Simulation summary

[r²SCAN] BaSrRuNbO6 in Fddd, No. 70 (remark: the magnetic order is undecided): maximum local magnetic moment = 0.60 Bohr magnetons, volume magnetization μ0M = 0.09 T, absolute value of the spin polarization at EF = 100 %, lowest energy among non-FM spin configurations, referenced to FM = 1 meV per magnetic atom
[HSE06] ZnFe2S4 in Pc, No. 7: maximum local magnetic moment = 3.73 Bohr magnetons, volume magnetization μ0M = 0.00 T, lowest energy among non-FM spin configurations, referenced to FM = -342 meV per magnetic atom
[r2SCAN+rVV10] Cr2GeTe3 in P2_1/m, No. 11 (remark: the magnetic order is undecided): maximum local magnetic moment = 3.53 Bohr magnetons, volume magnetization μ0M = 0.50 T, absolute value of the spin polarization at EF = 78 %, lowest energy among non-FM spin configurations, referenced to FM = 0.0 meV per magnetic atom
[r²SCAN] HfMn2B4 in Immm, No. 71: maximum local magnetic moment = 2.45 Bohr magnetons, volume magnetization μ0M = 0.87 T, absolute value of the spin polarization at EF = 6 %, lowest energy among non-FM spin configurations, referenced to FM = 16 meV per magnetic atom
[r²SCAN] Li2IrTeSe5 in P1, No. 1 (remark: the magnetic order is undecided): maximum local magnetic moment = 0.14 Bohr magnetons, volume magnetization μ0M = 0.04 T, absolute value of the spin polarization at EF = 23 %, lowest energy among non-FM spin configurations, referenced to FM = 4 meV per magnetic atom
[r2SCAN+rVV10] La2ZnNiS5 in Pnma, No. 62: maximum local magnetic moment = 1.45 Bohr magnetons, volume magnetization μ0M = 0.00 T, lowest energy among non-FM spin configurations, referenced to FM = -10 meV per magnetic atom
[r²SCAN] Mo6FeCo2B6 in Immm: maximum local magnetic moment = 1.85 Bohr magnetons, volume magnetization μ0M = 0.00 T, absolute value of the spin polarization at EF = 0.00 %, lowest energy among non-FM spin configurations, referenced to FM = -47 meV per magnetic atom
[r²SCAN] CoAl2 in I4/mmm: maximum local magnetic moment = 0.60 Bohr magnetons, volume magnetization μ0M = 0.00 T, absolute value of the spin polarization at EF = 0.00 %, lowest energy among non-FM spin configurations, referenced to FM = -10.3 meV per magnetic atom
[r²SCAN] PtHfIrO6 in Pca21: maximum local magnetic moment = 0.23 Bohr magnetons, volume magnetization μ0M = 0.00 T, lowest energy among non-FM spin configurations, referenced to FM = -18 meV per magnetic atom
[r²SCAN] Sr3Y2Si3 in C2/c, No. 15 (remark: the magnetic order is undecided): maximum local magnetic moment = 0.03 Bohr magnetons, volume magnetization μ0M = 0.00 T, absolute value of the spin polarization at EF = 4 %
[r²SCAN] Co3Au in Pbcm, No. 57: maximum local magnetic moment = 2.02 Bohr magnetons, absolute value of the spin polarization at EF = 64 %
[r²SCAN] ThVB4 in Cmmm: maximum local magnetic moment = 0.99 Bohr magnetons, volume magnetization μ0M = 0.00 T, absolute value of the spin polarization at EF = 0.00 %, lowest energy among non-FM spin configurations, referenced to FM = -58 meV per magnetic atom
[r2SCAN+U] BaNi2Cl6 in Pnma, No. 62: maximum local magnetic moment = 1.67 Bohr magnetons, volume magnetization μ0M = 0.00 T, lowest energy among non-FM spin configurations, referenced to FM = -46 meV per magnetic atom
[r2SCAN+U] BiMnO3 in C2/c, No. 15: maximum local magnetic moment = 4.01 Bohr magnetons, volume magnetization μ0M = 0.76 T, lowest energy among non-FM spin configurations, referenced to FM = 19 meV per magnetic atom [experiment: saturation moment per atom = 0.784 μB (monoclinic distorted perovskite, magnetization); BiMnO3 (monoclinic perovskite, C2): ordered moment = 3.2 μB (for Mn, 20 K, neutron powder diffraction)]
[r2SCAN+U] LiYVO4 in Pmc2_1, No. 26: maximum local magnetic moment = 0.75 Bohr magnetons, volume magnetization μ0M = 0.00 T, lowest energy among non-FM spin configurations, referenced to FM = -10 meV per magnetic atom
[r2SCAN+rVV10] MnCrVS3 in P6_322, No. 182: maximum local magnetic moment = 4.21 Bohr magnetons, volume magnetization μ0M = 0.12 T, lowest energy among non-FM spin configurations, referenced to FM = -201 meV per magnetic atom